Computed values

Crystal, Symmetry, Functional, Remark, E_form [eV per atom], measured
Ta2Rh2GaAl, P-6m2, HSE, -, -0.7, -
NaCl-type scandium phosphide, -, RPA@r2SCAN, -, -1.6, "formation enthalpy -343 kJ/mol (298 K, Knudsen effusion at 1767-2209 K)"
MgSc3O, "Pm-3m, #221", optB86b-vdW, doubtful: it includes the strain energy of another functional's geometry, -1.3, -
ZrSeS4, "P2/m, #10", r²SCAN, doubtful: it includes the strain energy of another functional's geometry, -0.7, -
PtTa2S2Se4, "P3m1, #156", MACE-MPA-0 (machine-learned potential), doubtful: it includes the strain energy of another functional's geometry, -0.5, -
HfSn2S2Se4, Cm, rev-vdW-DF2, -, -0.7, -
Al2SnSi3O11, "P1, #1", MACE-MPA-0+D3(BJ) (machine-learned potential), -, -2.8, -
Ni7PtSn8, "P-3m1, #164", LDA, doubtful: it includes the strain energy of another functional's geometry, -0.4, -
GaBiO2, "C2/m, #12", BEEF-vdW, doubtful: it includes the strain energy of another functional's geometry, -1.3, -
YRh2Zn3, "P6/mmm, #191", vdW-DF-cx, -, -0.6, -
ordered MoS0.5Se1.5, "P3m1, #156", r2SCAN+rVV10, -, -0.8, -
C26H17I2NO4, "P-1, #2", rVV10, -, -0.2, -
Ca2ZnSn, "Fm-3m, #225", r²SCAN, -, -0.5, -
Ta2W4C3N3, "P3m1, #156", LDA, doubtful: it includes the strain energy of another functional's geometry, -0.6, -
PtAg7, "Fm-3m, #225", GGA-PBEsol, -, 0.0, -
InB6As3Sb4, "R3m, #160", r²SCAN, -, 0.2, -
MnAg5, "Cmmm, #65", LAK, doubtful: it includes the strain energy of another functional's geometry, 0.1, -
Bi3O4Cl, "P4/mmm, #123", LAK, -, -1.5, -
Au6In2Bi, "C2/m, #12", BEEF-vdW, -, 0.0, -
Rb2CsYF6, Fm-3m, HSE, -, -3.4, -
Ag2ZnSiS2Te2, "C2, #5", SG4, doubtful: it includes the strain energy of another functional's geometry, -0.2, -
Ti2Nb3CrN6, "P3m1, #156", r²SCAN, -, -1.3, -
potassium hydrogen selenite, "P-1, #2", MACE-MPA-0 (machine-learned potential), -, -1.4, "KHSeO3 (phase not stated): formation enthalpy -773.49 kJ/mol (polycrystal, 298.15 K, solution calorimetry)"
SrPdSn3, I4mm, HSE, -, -0.6, -
ZnIrBr6, P3, GGA-PBEsol, -, -0.5, -
Pd3Al7, "Im-3m, #229", GGA-PBEsol, -, -0.6, -
Hg3Bi2S2Cl8, C2/m, r2SCAN+D3(BJ), -, -0.9, -
CH3I, "P21/c, #14", rVV10, -, -0.2, -
Ag3AuIn5Sn3, "Cm, #8", BEEF-vdW, doubtful: it includes the strain energy of another functional's geometry, 0.0, -
Pb2MgSe3, "Immm, #71", SCAN+rVV10, -, -0.8, -
CePtGa2, "Cmcm, #63", GGA-PBEsol, -, -0.9, -
Mn8C, "Fm-3m, #225", MACE-MPA-0 (machine-learned potential), -, 0.0, -